First-principles data

Formula, Space group, Case, Method, Remark, Result, experiment
SnCs2Br4I2, I4/mmm, -, AM05, -, conduction-band effective mass 0.39 m_0, -
RbAgH2Br4, I222, -, DFT (PBEsol), -, enthalpy of formation -0.77 eV atom⁻¹, -
ZnBaOS(100) surface, Pca21, 12.5 Å film, r2SCAN meta-GGA, -, conduction band minimum below the vacuum level 1.97 eV, -
GaAl6N3P4, R3m, "neutral Al vacancy (site 1 of 6), 42-atom cell", r2SCAN meta-GGA, -, computed HOMO-LUMO energy gap ΔEHL 0.000 eV, -
CsHS, I4/m, -, DFT (PBEsol), -, average volume per atom 24.3 Å3/atom, -
Ga2HfY2, -, "(100) film, about 14 Å thick (on the ordered crystal's own axes), with Pb for the outermost Ga", mTASK, -, computed electronic band gap 0.00 eV, -
Au5YLa4(110) surface, P4/mmm, 5.2 Å film, DFT (PBEsol), -, surface energy 0.87 J/m^2, -
γ-MnO2, C2/m, "(001) surface, 10.5 Å film", HISS, not the ground state, largest local spin magnetic moment μ_spin 2.802 Bohr magnetons, -
chalcopyrite MgSiP2, I-42d, -, B3LYP, -, computed electronic band gap 2.76 eV, "band gap 2.34 eV (chalcopyrite, UV-vis-NIR transmittance)"
Li3PS4, Pmn21, -, evGW@r2SCAN, -, computed maximum gap around the Fermi energy 5.536 eV; computed HOMO-LUMO energy gap ΔEHL 5.536 eV, -
SrCsBr3(11-20) surface, R-3, 8.1 Å film, r2SCAN meta-GGA, -, surface energy 0.17 J/m^2, -
NiZrHf2, P4/mmm, -, mBEEF, doubtful: it includes the strain energy of another functional's geometry, enthalpy of formation -0.23 eV atom⁻¹, -